DFT results

3C-Ag; EAM (force field); shear modulus (Hill average): 36.64 GPa; Young's modulus (Hill average): 98.36 GPa; elastic constant C11: 129.1 GPa; elastic constant C12: 91.27 GPa; elastic constant C44: 56.89 GPa; Poisson's ratio (Hill average): 0.342; vs observed: shear modulus 30.3 GPa (fcc), Young's modulus 83 GPa (fcc), C11 130.5 GPa (A1, single crystal, 77 K, adiabatic), C12 89.7 GPa (fcc, single crystal, 298 K), C44 43.7 GPa (single crystal), Poisson's ratio 0.37 (fcc)
NbAlN2 (P3m1); PBE; density: 5.064 g/cm³; mean distance to the nearest neighbour: 1.954 Å; lattice constant a: 3.162 Å; lattice constant c: 5.600 Å; mean distance from the Al site to its 4 nearest neighbours: 1.913 Å
HP3-SiS$_2$; PET-MAD-S 1.6 (machine-learned potential) (remark: doubtful: it includes the strain energy of another functional's geometry); energy relative to the Ibam structure: 14.34 meV/atom
ordered Sn$_{0.5}$Ge$_{0.5}$ (P6$_3$mc), +2.4% uniaxial strain along [0001]; MACE-MPA-0 (machine-learned potential); lowest optical phonon at the zone centre (negative if imaginary): 46.56 cm⁻¹
ZrTaCSi (P4/mmm); MACE-MPA-0 (machine-learned potential); elastic constant C44: 63.85 GPa; Poisson's ratio (Hill average): 0.257; longitudinal speed of sound in a polycrystal: 5.950 km/s; transverse speed of sound in a polycrystal: 3.405 km/s; elastic Debye temperature: 455.6 K
Cu$_3$N (Pm-3m); PBEsol; lowest optical phonon at the zone centre (negative if imaginary): 89.14 cm⁻¹
Sr$_2$HfTiO$_6$ (Amm2), +3% shear strain between [001] and [100]; mBJ (remark: doubtful); hole mass (harmonic mean over directions): 1.605 m_e
ordered In$_{0.8}$Al$_{0.2}$P (Cm); PBEsol; mean distance from the P site to its 4 nearest neighbours: 2.510 Å
CoPtPdNi (Pm); PBEsol; volume: 12.8 Å³ per atom
Sn$_2$CuO$_3$ (Cmm2); SevenNet-0 (machine-learned potential); shear modulus (Hill average): 10.91 GPa; Young's modulus (Hill average): 28.98 GPa; Poisson's ratio (Hill average): 0.328; longitudinal speed of sound in a polycrystal: 2.811 km/s; transverse speed of sound in a polycrystal: 1.422 km/s; elastic Debye temperature: 181.4 K
GeSi$_3$C$_3$Sn (Pm); LDA; density of states within about 0.4 eV of the Fermi level: 0.091 states/eV per atom
ordered Ge$_{0.5}$Si$_{2.5}$N$_4$ (Pm), +1.5% biaxial strain in the (001) plane; PBE; hole mass (harmonic mean over directions): 1.078 m_e; energy relative to the unstrained cell: 6.406 meV/atom; mean in-plane stress, positive in tension: 6.192 GPa
LiGaS$_2$ (R-3m); SCAN; volume: 16.4 Å³ per atom; vs observed: LiGaS2 (Pna21): volume 20.01 Å³/atom (diffraction)
WMo3N4 (P63mc); PET-MAD-S 1.6 (machine-learned potential); lowest optical phonon at the zone centre (negative if imaginary): -186.5 cm⁻¹
GeS (P6$_3$mc), at 2 GPa; HSE06; calculated band gap: 0.70 eV; vs observed: GeS (Pnma) at ambient pressure: band gap 1.65 eV
Rh$_3$Si$_2$ (P-3m1), +2% biaxial strain in the (0001) plane, other dimensions held; PBEsol; lowest optical phonon at the zone centre (negative if imaginary): 159.9 cm⁻¹